First-principles data

tetragonal ZrNbN2 [I41/amd] (+3% equibiaxial strain in (001)) was studied in WC, where its theoretical bandgap equals 0.00 eV.
PbCdSe2 [R-3m] was studied in r²SCAN, where its theoretical bandgap equals 0.65 eV.
Within PBE0, monoclinic CdMnSe2 [Pm] is found to have a theoretical bandgap of 2.83 eV.
YSc2InN4 [P2/m] was studied in HSE, where its theoretical bandgap equals 1.86 eV.
orthorhombic Mn3CuAu2Sn2 [Amm2] (+2% [100] uniaxial strain, lateral dimensions fixed) was studied in GGA-PBE, where its theoretical bandgap equals 0.00 eV.
Within HSE06@PBE, orthorhombic GeSi2N4 [Imma] is found to have a theoretical bandgap of 3.16 eV.
Within GGA-PBE, monoclinic Ta3Co8Al [C2/m] is found to have a theoretical bandgap of 0.00 eV.
Within r²SCAN, hexagonal BaGaBO3F2 [P-62c] (same cell size and shape as BaAlBO3F2) is found to have a theoretical bandgap of 6.14 eV.
In experiments on BaBrI (Pnma) at ambient pressure, the band gap is 5.58 eV (measured exciton peak). cubic BaBrI [F-43m] (8 GPa) was studied in GGA-PBE, where its theoretical bandgap equals 3.97 eV.
Within r²SCAN, hexagonal LaFe3Si2 [P6/mmm] (moments aligned ferromagnetically) is found to have a theoretical bandgap of 0.00 eV.
ScAlO3 perovskite [Pnma] (+2.4% equibiaxial strain in (001)) was studied in B3LYP, where its theoretical bandgap equals 6.72 eV.
Within HSE06+D3(BJ), Li2SrCdSb2 [Pmc21] is found to have a theoretical bandgap of 1.06 eV.
trigonal SnGe2Se2Te [P3m1] (+0.75% uniaxial deformation along [11-20]) was studied in GGA-PBEsol, where its theoretical bandgap equals 0.34 eV.
monoclinic Ni3Al4 [C2/m] was studied in r²SCAN+rVV10, where its theoretical bandgap equals 0.00 eV.
cubic TlCaBr3 [Pm-3m] was studied in GW (G0W0 from LDA), where its theoretical bandgap equals 5.06 eV.
When ZnO (P63mc) is measured, the band gap is 3.4 eV (wurtzite, 300 K). Within HSE06@PBE, B4 ZnO is found to have a theoretical bandgap of 2.68 eV.